[r2SCAN] cubic W3Ni2N [P4132]: ρ = 15.60 g/cc, ΔE vs. competing phases = -1 meV/atom, cohesion energy = 6.52 eV atom⁻¹, N(EF) = 0.39 per eV per atom
[r2SCAN+rVV10] hexagonal TaAl5 [P6322], (11-22)-oriented surface: vacuum work function = 4.22 eV
[r2SCAN] tetragonal ordered Cd0.5Zn0.5SiP2 [I-42m]: net magnetic moment μ = 0.00 μB/atom
[r2SCAN] LaCoNiAs2 [I-4m2]: volume = 17.6 A^3/atom
[r2SCAN's bands fitted to HSE06's (with spin-orbit coupling)] cubic Ca6Sn2NF [Fm-3m], temperature: 600, bands: hse06, carriers: holes, doping: 19: Eg used (HSE06+SOC) = 0.51 eV
[r2SCAN] Pr2Ir3Al9 [Cmcm], (110) surface: surface energy γ = 1.70 J m⁻²
[anisotropic Eliashberg theory in r2SCAN] cubic La2Rh6B [Fm-3m]: anisotropic Eliashberg Tc with the r2SCAN functional (incl. SOC correction, if any) = 0.3 K
[the bands' velocities (r2SCAN, with PBEsol's spin-orbit correction)] tetragonal Ta4NiGa [I422], spin-orbit: if heavy: plasma frequency ωp (r²SCAN, with any spin-orbit correction) = 3.01 eV
[r2SCAN+U] ZnFeSn2O6 [P1]: formation enthalpy = -1.77 eV atom⁻¹
[r2SCAN] orthorhombic Ti2Ni3P3 [Pnma], (102)-oriented surface, spin-unpolarized: vacuum work function = 3.99 eV
[r2SCAN+rVV10] tetragonal ordered ZnTe0.5S0.5 [I-42d], (103)-oriented surface: surface energy γ = 0.65 J m⁻²
[Boltzmann equation in PET-MAD, on a structure that the potential relaxed and DFT didn't] monoclinic ordered ZnSnAs1.5P0.5 [C2], temperature: 300: wave-like tunneling fraction of κL at 300 K from the Boltzmann transport equation with a machine learning potential = 0.50 %, Γ_4ph/Γ_total of heat-carrying modes (300 K, BTE, ML potential) = 8.2 %, Λ50 at 300 K (phonon BTE, MLIP) = 314.7 nm, κ_lat (a axis, 300 K, MLIP-BTE) = 18.43 W/mK, b-axis lattice thermal conductivity at 300 K (machine-learned interatomic potential, phonon BTE) = 18.51 W/mK, c-axis lattice thermal conductivity at 300 K from the Boltzmann transport equation with a machine-learned potential = 17.56 W/mK; vs experiment: ZnSnAs1.5P0.5 (alloy, I-42d): thermal conductivity 2.8 W/(m K) (300 K, flash thermal diffusivity)
[r2SCAN] cubic Sc2RuAu [Fm-3m]: volume = 17.7 A^3/atom
[HSE06] tetragonal KMnF4 [P4/mmm]: net magnetic moment μ = 0.00 μB/atom
[r2SCAN+rVV10] Rb2Se5 [P212121]: volume = 31.3 A^3/atom; vs experiment: volume 32.22 Å³/atom (diffraction)
[r2SCAN] Ta5Re3 [P4/mmm]: K0 = 273 GPa